zinc-blende ZnSe in F-43m, +2% biaxial strain in the (111) plane by Stillinger-Weber (force field) → volume 23.3 Å³ per atom; vs measured: unstrained ZnSe (F-43m): volume 22.55 Å³/atom (diffraction)
orthorhombic hafnium zirconium nitride Hf3ZrN2 in Amm2 by PET-OMAD-S (machine-learned potential) → volume 15.2 Å³ per atom
Chevrel-phase LiMo6Se8 in R-3, -3% biaxial strain in the (0001) plane by PBE → density of states within about 0.4 eV of the Fermi level 0.509 states/eV per atom
monoclinic tin gallium selenide SnGa4Se7 in Pc, -1% uniaxial strain along [001] by r²SCAN → lattice constant a 7.648 Å, lattice constant b 6.759 Å, lattice constant c 13.02 Å, density 4.881 g/cm³, mean distance to the nearest neighbour 2.427 Å, shortest distance from Sn to its first shell of neighbours 2.775 Å; vs measured: SnGa4Se7 (Pc): a = 7.577, b = 6.666, c = 13.023 Å (293 K, X-ray diffraction, on the paper's own axes); unstrained SnGa4Se7 (monoclinic, Pc): density 5.009 g/cm³ (single crystal, X-ray density)